SmRhIn5 (P4/mmm): theory against experiment

Lattice constant c: calculated: PBEsol 7.466 Å | measured: 7.459 Å (single crystal, single-crystal X-ray diffraction)
Lattice constant a: calculated: PBEsol 4.618 Å | measured: 4.614 Å (single crystal, single-crystal X-ray diffraction)